PBE+D3(BJ) run on zinc-blende GaP (#216) finished: V/N = 20.5 Å³/atom; vs measured: volume 20.24 Å³/atom (diffraction)
PBE run on NbO₆Pb₂Ti (#123) finished: V/N = 13.1 Å³/atom
LDA run on AlN (#187) finished: V/N = 11.1 Å³/atom; vs measured: AlN (P63mc): volume 10.43 Å³/atom (diffraction)
PET-OMAD-S (machine-learned potential) run on Cu₂PbSnTe₄ (#82) finished: V/N = 32.0 Å³/atom
PBE+D3(BJ) run on ReS₂Se₂V (#156) finished: V/N = 17.4 Å³/atom
PBE run on GaIn₃P₃Sb (#160), biaxially strained by -1% in the (0001) plane finished: V/N = 26.9 Å³/atom
GFN1-xTB (tight binding) run on SSe₃W₂ (#156), biaxially strained by +1.5% in the (0001) plane finished: V/N = 18.8 Å³/atom
PBEsol run on A15 Nb3Pt (Pm-3n), +1% uniaxial strain along [110] finished: V/N = 16.9 Å³/atom; vs measured: unstrained Nb3Pt (Pm-3n): volume 17.16 Å³/atom (diffraction)